Calculated properties

At the DFT (r2SCAN) level, orthorhombic CuNi3 (Fmmm, no. 69) shows a density of 9.286 g/cm³, a mean distance to the nearest neighbour of 2.471 Å and a mean distance from Cu to its 12 nearest neighbours of 2.474 Å.
At the EAM (force field) level, tetragonal Pd2Ni (I4/mmm, no. 139) shows an elastic constant C44 of 76.09 GPa, a Poisson's ratio (Hill average) of 0.366, a longitudinal speed of sound in a polycrystal of 4.638 km/s, a transverse speed of sound in a polycrystal of 2.133 km/s and an elastic Debye temperature of 299.0 K.
In experiments on CdO (Fm-3m), the volume is 12.95 Å³/atom (diffraction). According to DFT (LDA), CdO (Fm-3m) has a volume of 13 Å³ per atom.
At the CHGNet 0.3.0+D3(BJ) (machine-learned potential) level, monoclinic NbVO5 (P21/m, no. 11) shows a bulk modulus of 62 GPa.